First-principles data

Q: What does r²SCAN+rVV10 give for BaIn2Te4 (space group Ama2)?
A: The magnetization M is 0.00 μB per atom.

Q: What does r²SCAN+rVV10 give for In3AsSe3 (space group Cm)?
A: The formation energy with respect to competing phases is 0 meV atom⁻¹.

Q: What does DD-r²SCANH with spin-orbit coupling give for CsTaB2O6 (space group R-3m)?
A: The calculated band gap Eg is 6.25 eV.

Task: estimate the r²SCAN+rVV10 result for LiAuF4 (space group Ibam).
Answer: mass density 6.29 g/cm³ and cohesive energy (E_coh) 3.41 eV atom⁻¹

Q: What does r²SCAN give for RbAs (space group P3121)?
A: The average volume per atom is 36.9 Å³/atom.
In experiments on RbAs (P212121), the volume is 34.27 Å³/atom (diffraction).

Q: What does LDA give for zirconium tritelluride (space group P21/m)?
A: The mass density is 7.19 g/cm³ and the density of states at the Fermi energy is 0.30 per eV per atom.
Experimentally, ZrTe3 (P21/m) has a density of 6970 kg/m³.

Task: estimate the r²SCAN, from the Fermi surface result for PdBe4Zn (space group P63mc).
Answer: average Drude plasma frequency 1.97 eV

Task: estimate the r²SCAN result for RuZr3 (space group P4/mmm).
Answer: calculated band gap Eg 0.00 eV

Q: What does r²SCAN give for NiNbP2 (space group Pnma)?
A: The formation energy is -0.54 eV atom⁻¹.

Q: What does r²SCAN+rVV10 give for Cd3PCl3 (space group P-3m1) (remark: or more)?
A: The mh* along the heaviest direction is 50 m0.

Q: What does r²SCAN give for InY3O (space group Pm-3m)?
A: The average volume per atom is 21.7 Å³/atom.

Q: What does r²SCAN+rVV10 give for ZnAgKAs4 (space group I-4m2)?
A: The average volume per atom is 25.3 Å³/atom.

Q: What does r²SCAN give for CuNaGe4Te5 (space group I-4)?
A: The formation energy is -0.13 eV atom⁻¹.

Q: What does r²SCAN give for Sr2MgO2F2 (space group I4/mmm)?
A: The calculated band gap Eg is 3.49 eV.

Q: What does r²SCAN+rVV10 give for PdTaRbAs2 (space group P3m1)?
A: The mass density is 6.93 g/cm³, the cohesive energy (E_coh) is 4.40 eV atom⁻¹ and the density of states at the Fermi energy is 0.452 per eV per atom.

Task: estimate the Boltzmann equation in r²SCAN result for CaUO4 (space group R-3m) (temperature: 300).
Answer: r²SCAN-calculated mean κph at 300 K 10.1 W/m·K

Task: estimate the r²SCAN+rVV10 result for Cu2KCsO2 (space group Amm2).
Answer: formation energy -1.05 eV atom⁻¹

Q: What does r²SCAN give for CeSi2 (space group I41/amd) (remark: the magnetic order is undecided)?
A: The largest atomic magnetic moment is 0.81 μ_B, the magnetic polarization J is 0.17 T, the abs((N_↑ − N_↓)/(N_↑ + N_↓)) at EF is 14 % and the energy of the lowest non-ferromagnetic order relative to the ferromagnetic state is 2 meV per magnetic atom.

Q: What does PBEsol give for AlMoB MAB phase?
A: The average volume per atom is 11.5 Å³/atom.
Measurements on AlMoB (Cmcm) find a volume of 11.61 Å³/atom (diffraction).

Task: estimate the rev-vdW-DF2 result for Sc2S2BrCl (space group Pmm2).
Answer: magnetization M 0.00 μB per atom

Task: estimate the a learned potential, harmonic, on a structure that the potential relaxed and DFT didn't result for Pd6SiSb2 (space group P-62m).
Answer: wavenumber of the lowest-lying q = 0 optical phonon computed with an ML potential (negative for an unstable mode) 82 cm⁻¹, ω_max(Γ) (MLIP, no LO-TO splitting) 352 cm⁻¹, lowest phonon frequency at cell-doubling wavevectors from a machine-learning potential (negative if imaginary) 44 cm⁻¹, largest imaginary phonon frequency from a machine-learning potential (given as negative, 0 if none) 0 cm⁻¹, phonon ω_max (MLIP) 406 cm⁻¹ and ⟨ωph⟩ (ML potential) 149 cm⁻¹

Task: estimate the r²SCAN+rVV10 result for AuI2Br (space group P-421m) (spin polarization neglected).
Answer: formation energy -0.07 eV atom⁻¹

Q: What does r²SCAN give for Zr4CN3 (space group R-3m)?
A: The width of the energy window where the principal components of Re ε differ in sign is 0.00 eV, the CIE 1976 a,b chroma is 57, the perceptual lightness L* is 85, the a* value is 6, the b* is 56 and the minimum plasma frequency over polarization directions is 5.99 eV.

Q: What does PBE give for Y2MgGe2 (space group P4/mbm)?
A: The formation energy is -0.80 eV atom⁻¹.